Computed values

crystal; symmetry; case; method; remark; result; measured
Sr2Ga2Se5; Ima2, orthorhombic; on the lattice of Sr2In2Se5; r²SCAN; -; calculated E_gap 0.26 eV; -
Rb4MoS4; P-43m; -; r²SCAN; doubtful; electron band mass 1.27 m_0; -
Nb3CAs; Cmcm, orthorhombic; on the lattice of V3CAs; PET-OMAD-S (machine-learned potential); -; "G_VRH 190.2 GPa; modulus of elasticity (Hill average) 508.7 GPa; Poisson's ratio (Voigt–Reuss–Hill average) 0.337; longitudinal wave speed cL in a polycrystal 8.645 km/s; shear sound speed (polycrystalline) 4.287 km/s; Debye temperature from elastic wave velocities 630.5 K"; -
Sb4S3; R-3m, rhombohedral; +1% biaxial strain in the (0001) plane; BEEF-vdW; -; V/N 28.1 Å³ per atom; -
Ca2LaPt2PdCd3; Amm2, orthorhombic; -; PET-OMat-S (machine-learned potential); -; compression modulus 68 GPa; -
Sn; P6/mmm; -; GGA-PBEsol; -; V/N 26.6 Å³ per atom; Sn (I41/amd): volume 27.05 Å³/atom (diffraction)
GaB2As3; P6_3mc, hexagonal; -; MN15-L; -; calculated Eg^dir 0.826 eV; -
Fe5Ni6Al; Immm, orthorhombic; +0.75% uniaxial strain along [001]; r²SCAN; -; net spin moment 1.43 μB per atom; -
C6H8N2O3; C2/c, monoclinic; at 6 GPa; r2SCAN+D3(BJ); -; "d_max from N to its first coordination shell 1.336 Å; (V − V0)/V0 -18.21 %"; -
2H-ScCuO2; P63/mmc; +2.4% shear strain between [1-100] and [11-20]; HSE; -; "mean nearest-neighbour distance 1.905 Å; shortest Cu–X distance (X in the first shell) 1.837 Å; d_max from Cu to its first coordination shell 1.837 Å"; -
Sn4ZnSe5; I4; -; GGA-PBEsol; -; "reflectance (589 nm) 60.76 %; optical constant n at 589 nm 4.882; k (589 nm) 3.895; optical constant n at 193 nm 1.319; k (193 nm) 2.014"; -
C2I4O2Pt2; C2/c; +0.8% biaxial strain in the (010) plane; sX-LDA; -; calculated E_gap 2.09 eV; -
Sc8C2N2Se3S; C2/m, monoclinic; -1.5% biaxial strain in the (001) plane; WC; -; electronic DOS in a window of about ±0.4 eV centered on the Fermi energy 0.272 states/eV per atom; -
Rb2FeSe2O6; R-3m; on the lattice of K2FeSe2O6; HSE; -; net spin moment 0.36 μB per atom; -
GePb8C3; P3m1, trigonal; +1% biaxial strain in the (0001) plane, other dimensions held; LAK; -; calculated E_gap 0.00 eV; -
Nb4Ru5Pt; C2/m; -; r²SCAN; -; Debye temperature from elastic wave velocities 393.1 K; -